Simulation summary

MACE-MPA-0 (machine-learned potential) predicts that Mg4Ta2O9 (space group P-3) (remark: doubtful) has a formation energy of -2.80 eV per atom.
PBEsol predicts that Hf4N (space group Cmce) has a density of states within about 0.2 eV of the Fermi level of 0.608 states/eV per atom.
HSE06 predicts that NaBaVF6 (space group P312) (ε_biax = +1% in the (0001) plane) has a largest spin moment on one atom of 1.870 μB, an energy relative to the unstrained cell of 0.492 meV/atom and a mean in-plane stress, positive in tension of 0.669 GPa.
vdW-DF2 predicts that Sr2ScNbO6 (space group P4/mcc) (remark: doubtful: it includes the strain energy of another functional's geometry) has a formation energy of -3.50 eV per atom.
PBEsol predicts that BeCd2Se2Te (space group P3m1) has a computed band gap of 0.93 eV.
PBEsol predicts that YSc6InN8 (space group C2/m) (ε_biax = +3% in the (001) plane) has an electron effective mass of 0.26 electron masses.
HISS gives YSc2ZnN (space group P4/mmm) a lowest optical phonon at the zone centre (negative if imaginary) of 104.0 cm⁻¹.
PBEsol predicts that Sc2Zn3Si (space group Fmmm) has a density of states within about 0.4 eV of the Fermi level of 0.545 states/eV per atom.
r2SCAN predicts that ordered Cs0.5K2.5P (space group P3m1) has a volume of 36.9 Å³ per atom.
PBEsol predicts that Pt3FeNi4 (space group Pmm2) has a magnetic moment of 0.81 μB per atom.
PBEsol predicts that WNi4Ag3 (space group I4/mmm) has a formation energy of 0.23 eV per atom.
WC gives TiAgAl3 (space group P3m1) (pressure: 20 GPa) a density of states within about 0.2 eV of the Fermi level of 0.563 states/eV per atom.
PBEsol predicts that WAs (space group P4/nmm) (remark: doubtful: differences from other cells or methods may come from unequal k-meshes, smearings or other settings) has an elastic constant C44 of 77.06 GPa.
PBEsol gives Co3Ir2Si5 (space group C2/m) (uniaxial strain ε = -1.6% along [100]) a volume of 11.8 Å³ per atom.
AM05 gives Ni2GeO4 (nickel germanate) (space group Fd-3m) (pressure: 7.5 GPa) a largest spin moment on one atom of 1.535 μB. In the lab, Ni2GeO4 (spinel, Fd-3m) at ambient pressure shows an ordered moment of 2.2 μB (for Ni, neutron diffraction).
PBEsol gives Y6CP2S3 (space group C2/m) a volume of 20.3 Å³ per atom.
PBEsol predicts that TbPdAl5 (space group P4/mmm) has an elastic constant C13 of 52.04 GPa, an elastic constant C33 of 195.0 GPa, an elastic constant C44 of 61.25 GPa, a largest spin moment on one atom of 5.899 μB, a Poisson's ratio (Hill average) of 0.219 and a longitudinal speed of sound in a polycrystal of 5.851 km/s.
HSE06 gives SrTaNO2 (space group P4mm) a volume of 13.4 Å³ per atom.
LDA gives K2InH5 (space group P4/mmm) a shear modulus (Hill average) of 12.65 GPa, a Young's modulus (Hill average) of 31.55 GPa, an elastic constant C11 of 39.09 GPa, an elastic constant C12 of 1.44 GPa and an elastic constant C13 of 11.80 GPa.
PBEsol gives SrNi2O3 (space group Cmmm) a density of states within about 0.2 eV of the Fermi level of 0.649 states/eV per atom, a spin polarisation near the Fermi level of -33.36 % and a largest spin moment on one atom of 0.316 μB.
PET-MAD-S 1.6 (machine-learned potential) gives Al3Y3AgCuHg (space group P-6) a shear modulus (Hill average) of 40.41 GPa, a Young's modulus (Hill average) of 102.6 GPa, an elastic constant C11 of 115.6 GPa, an elastic constant C12 of 39.69 GPa, an elastic constant C13 of 62.20 GPa and an elastic constant C33 of 110.9 GPa.
HSE06 gives HfZrIr2Co2Cd2 (space group P-4m2) a density of states within about 0.2 eV of the Fermi level of 0.121 states/eV per atom.
TPSS predicts that InAlPSb (space group P21/m) has a density of states within about 0.2 eV of the Fermi level of 0.311 states/eV per atom.
MACE-MPA-0 (machine-learned potential) gives In3AlO (space group Pm-3m) (remark: without LO-TO splitting) a highest zone-center phonon of 218 cm⁻¹.
HSE06 gives CuAgO3 (space group C2) a computed band gap of 1.47 eV.
PET-OMat-S (machine-learned potential) gives PtVGeSi (space group P4mm) a shear modulus (Hill average) of 41.64 GPa, a Young's modulus (Hill average) of 114.6 GPa, an elastic constant C11 of 162.5 GPa, an elastic constant C12 of 152.0 GPa, an elastic constant C13 of 130.3 GPa and an elastic constant C33 of 242.3 GPa.
PBEsol predicts that Ti4CrMoPt2 (space group P4/mmm) (remark: without LO-TO splitting) has a highest zone-center phonon of 333 cm⁻¹.
EAM (force field) gives Al (space group Fm-3m) a volume of 16.4 Å³ per atom. Measurements on Al (Fm-3m) find a volume of 16.41 Å³/atom (diffraction).
SevenNet-0 (machine-learned potential) gives Lu3ZnN (space group P4/mmm) an elastic constant C44 of 24.50 GPa, a Poisson's ratio (Hill average) of 0.348, a longitudinal speed of sound in a polycrystal of 3.412 km/s, a transverse speed of sound in a polycrystal of 1.647 km/s and an elastic Debye temperature of 205.6 K.
HSE12s gives TaNiB (space group Cmcm) (pressure: 8 GPa) a volume of 10.6 Å³ per atom.
LDA gives Li3TaSSe3 (space group R3m) a computed band gap of 2.58 eV.
HSE06 predicts that CdHg2S2Se (space group R3m) (ε_biax = -2.25% in the (0001) plane) has a computed smallest direct gap of 0.628 eV, an energy relative to the unstrained cell of 8.373 meV/atom and a mean in-plane stress, positive in tension of -2.223 GPa.